Calculated properties

hexagonal ZnTe (space group No. 186), shear strain of +3.6% between the [11-20] and [0001] directions by DSH -> theoretical band gap 2.48 eV; vs measured: ZnTe (P63mc): band gap = 2.3 eV (nanostructure, micro-photoluminescence of single nanowires at room temperature)
B5N4P (space group Imm2) by N12 -> theoretical band gap 0.41 eV
KRb2CsF4 (space group No. 44), in the unit cell of CsRb2AgF4 by SG4 -> theoretical band gap 5.12 eV
YLiI4 (space group No. 10) by rev-vdW-DF2 -> theoretical band gap 2.18 eV
PdLiKF6 (space group No. 149) by mBEEF -> theoretical band gap 3.05 eV
Fr2BaSrF6 (space group Fm-3m), +2% biaxial strain in the (111) plane by optB88-vdW -> theoretical band gap 5.46 eV
CrB-type TiB by HSE -> theoretical band gap 0.00 eV; vs measured: TiB (Pnma): band gap = 0 eV (a metal, no gap)
BiBa2Rb2Sb (space group No. 115), in the unit cell of K2Ba2BiSb by r²SCAN -> theoretical band gap 1.23 eV
CuPd2Ga (space group No. 225) by LDA -> theoretical band gap 0.00 eV
Y3SbTe2 (space group No. 164) by LDA -> theoretical band gap 0.00 eV
HgCd3S3Se (space group R3m) by SCAN -> theoretical band gap 0.52 eV
HgLiKSe2 (space group No. 119) by HSE -> theoretical band gap 1.46 eV